PbGe₃STeSe₂ in Pm was studied in GLLB-SC, where its calculated band gap equals 0.4 eV.

Within r2SCAN+D3(BJ), a Cd-for-Ga substitution (Cd_{Ga}) (site 2 of 3) in In₂Ga₃AlN₆ in P3m1 (16.7% Cd doping) (remark: doubtful: the moment doesn't fit the electron count, so bands are partly filled on this k-mesh) is found to have a net μ_spin per cell of 0.888 μB and a largest on-site spin moment of 0.327 μB.

Within DFT (PBE), TeO₂ in P4₃2₁2 is found to have a calculated min. direct gap of 2.986 eV. In experiments on it, the smallest direct gap is 3.79 eV (alpha-TeO2 (paratellurite), powder, diffuse reflectance spectroscopy).

Within MACE-MPA-0+D3(BJ) (machine-learned potential), a neutral Mg self-interstitial (Mgᵢ) in Mg₄HfN₄ in P-43m (relative to the pure elements, supercell of 36 atoms) is found to have a defect formation energy of -1.7 eV.

Within DFT (PBE), LuScAu₂Sn₂ in P-4m2 is found to have a highest zone-center phonon frequency of the computed cell of 209.5 cm^-1 and an energy of mixing ΔE_mix (reference states: ScAuSn and LuAuSn, both in space group F-43m) of 3.177 meV per atom.

Within DFT (PBE), TiAl in C2/m is found to have a calculated band gap of 0.0 eV. Experimentally, TiAl (phase not stated) has a band gap of 0 eV (metallic, no gap).

C15 CeAl₂ was studied in DFT (PBEsol), where its a-axis length equals 7.864 Å. When it is measured, a = 8.059 Å (Cu2Mg type).

Within r2SCAN meta-GGA, a neutral vacancy on the Si sublattice (V_{Si}) (site 2 of 4) in PdNi₃Si₄ in Pm (relative to the pure elements, supercell of 32 atoms) is found to have a defect formation energy of 1.4 eV.

Within DFT (PBEsol), neutral H in an interstitial position (Hᵢ) in LaAu in Cmcm (in-plane strain: -0.5% biaxial, plane: (001), cell size: 24 atoms, μ_La at the La-rich limit) is found to have a defect formation energy of -0.6 eV.

A neutral vacancy on the N sublattice (V_{N}) in rock-salt HfN in Fm-3m (32 atoms per supercell) was studied in PBE+rVV10L, where its density of states within about 0.4 eV of the Fermi energy equals 0.330 states/eV per atom.

A (100) film of Sn (~12 Å thick) was studied in DFT (PBE), where its a-axis length equals 3.227 Å, its cell length b equals 6.053 Å, its avg. NN distance rNN equals 3.026 Å and its geometric thickness (center to center of the outermost atoms) equals 8.419 Å.

A (0001)-oriented surface of α-quartz SiO₂ in P3₂21 (d_slab = 5.5 Å) was studied in HSEsol, where its calculated band gap equals 5.1 eV. Measurements on bulk SiO2 (hexagonal, P3121) find a band gap of 8.9 eV (direct).

A (111)-oriented surface of Mn in Fm-3m (d_slab = 14.0 Å) was studied in DFT-LDA (remark: doubtful), where its density of states within about 0.2 eV of the Fermi energy equals 1.262 states/eV per atom.

A (11-20)-oriented surface of LiBiO₃ in R-3c (d_slab = 5.5 Å) was studied in DFT (PBEsol), where its calculated band gap equals 0.4 eV. When bulk LiBiO3 (Pccn) is measured, the optical gap is 1.8 eV (diffuse reflectance).

Neutral H in an interstitial position (Hᵢ) in W₂SSeTe₂ in P3m1 (24 atoms per supercell) was studied in DFT-LDA, where its calculated energy of the lowest unoccupied state relative to the highest occupied state equals 0.000 eV.

Li2ZrTeO6 in R3 was studied in WC, where its calculated largest energy gap near the Fermi level equals 2.963 eV and its calculated energy of the lowest unoccupied state relative to the highest occupied state equals 2.963 eV. In the lab, Li2ZrTeO6 (R3) shows a band gap of 4.06 eV.

Within DFT (PBE), a (11-20)-oriented surface of TiNbCN in R3m (d_slab = 6.1 Å) is found to have a work function of 3.8 eV.

A (100)-oriented surface of D022-TiGa₃ (d_slab = 5.7 Å) was studied in DFT (PBE), where its work function equals 4.3 eV.

An Al-for-Sn substitution (Al_{Sn}) (site 1 of 2) in HfSn₃O₈ in Cmmm (substituted fraction x = 1/6) was studied in r2SCAN meta-GGA, where its a-axis length equals 6.714 Å, its cell length b equals 6.715 Å, its unit-cell parameter c equals 6.331 Å, its average distance from the dopant site to its 6 nearest neighbors equals 1.946 Å and its per-atom volume change ΔV/V0 equals -2.781 %.

A neutral Ge vacancy (site 1 of 2) in GeSi2C2Sn in P3m1 (48-atom cell) was studied in rev-vdW-DF2, where its density of states within about 0.4 eV of the Fermi energy equals 0.102 states/eV per atom.

A (11-20)-oriented surface of Hg₂SSe in P3m1 (d_slab = 8.7 Å) was studied in PBEsol+D3, where its CBM depth below vacuum equals 4.6 eV.

Within SCAN, a (111)-oriented surface of antifluorite Li₂Se in Fm-3m (d_slab = 10.3 Å) is found to have a CBM depth below vacuum of 1.0 eV.

A (110)-oriented surface of LiMg₂Pt in Fm-3m (d_slab = 4.5 Å) was studied in DFT (PBE), where its work function equals 3.5 eV.

A (0001)-oriented surface of α-quartz-type BeF₂ (d_slab = 8.7 Å) was studied in r2SCAN meta-GGA, where its ionisation energy equals 10.2 eV.